cadmium hafnium nitride CdHf3N4 (space group Pm-3m, cubic) by HSE06 (remark: doubtful: it includes the strain energy of another functional's geometry) -> formation energy -1.30 eV per atom
ruthenium cobalt nickel silicide RuCo2NiSi8 (space group P4/mmm, tetragonal) by HSE06 (remark: doubtful: it includes the strain energy of another functional's geometry) -> formation energy -0.36 eV per atom
NaZrPO5 (space group C2/c, monoclinic) by r2SCAN+D3(BJ) (remark: doubtful: it includes the strain energy of another functional's geometry) -> formation energy -2.97 eV per atom
zirconium tantalum niobium sulfide Zr2TaNb5S12 (space group P1, triclinic) by TPSS (remark: doubtful: it includes the strain energy of another functional's geometry) -> formation energy -1.11 eV per atom
Ta-Mn-Be compound Ta2Mn3Be (space group R-3m, rhombohedral) by HSE06 -> formation energy 0.70 eV per atom
Sb2Se5 (space group Fdd2, orthorhombic) by BLYP (remark: doubtful: it relaxed to a cell whose proportions differ from the given one's by over 8%) -> formation energy -0.12 eV per atom
palladium silicide PdSi2 (space group Fm-3m, cubic) by RPA@r2SCAN -> formation energy -0.10 eV per atom
Mg-Ti-Al compound Mg3Ti4Al (space group P4/mmm, tetragonal) by GGA-PBEsol -> formation energy 0.14 eV per atom
Ba3ZnN2O (space group P4/mmm) by WC (remark: doubtful: it includes the strain energy of another functional's geometry) -> formation energy -1.07 eV per atom
Cs2MgIBr3 (space group Immm, orthorhombic) by PET-OMAD-S (machine-learned potential) -> formation energy -1.71 eV per atom
Ca-Au-Ga compound Ca2AuGa3 (space group Cm, monoclinic) by SG4 -> formation energy -0.62 eV per atom
PtCd5 (space group Cmmm) by SevenNet-l3i5 (machine-learned potential) -> formation energy -0.12 eV per atom
Ag2Zn2AlInSe6 (space group P1) by r2SCAN+D3(BJ)-ATM -> formation energy -0.67 eV per atom
lithium aluminum gallium oxide Li3AlGa2O6 (space group C2/m, monoclinic) by r²SCAN -> formation energy -2.44 eV per atom
Ta3TiSi8 (space group C222) by SCAN (remark: doubtful: it includes the strain energy of another functional's geometry) -> formation energy -0.42 eV per atom
Mg-La-Zn compound Mg2La3Zn (space group Cmmm, orthorhombic) by SG4 -> formation energy -0.15 eV per atom
GaSeI (space group P21/m) by SCAN (remark: doubtful: it includes the strain energy of another functional's geometry) -> formation energy -0.66 eV per atom
ordered Al0.6Ga0.4As (space group Imm2, orthorhombic) by GGA-PBEsol -> formation energy -0.39 eV per atom
Zr-Ni-Al compound Zr2NiAl (space group Pmm2, orthorhombic) by HSE06 -> formation energy -0.33 eV per atom
Ti-Mo-Ga compound Ti2MoGa (space group P4/mmm, tetragonal) by GGA-PBEsol -> formation energy -0.42 eV per atom
CaMg2Cd2 (space group I4/mmm) by GGA-PBEsol -> formation energy -0.18 eV per atom
LiNbSe3 (space group R3c) by SCAN+rVV10 -> formation energy -0.88 eV per atom
Ti-Ni-Cu-In compound TiNiCuIn (space group F-43m, cubic) by LAK -> formation energy -0.20 eV per atom
Zr-Co compound Zr2Co (space group I4/mcm, tetragonal) by GGA-PBEsol -> formation energy -0.29 eV per atom [measured: formation enthalpy -79.3 kJ/mol (by direct synthesis calorimetry)]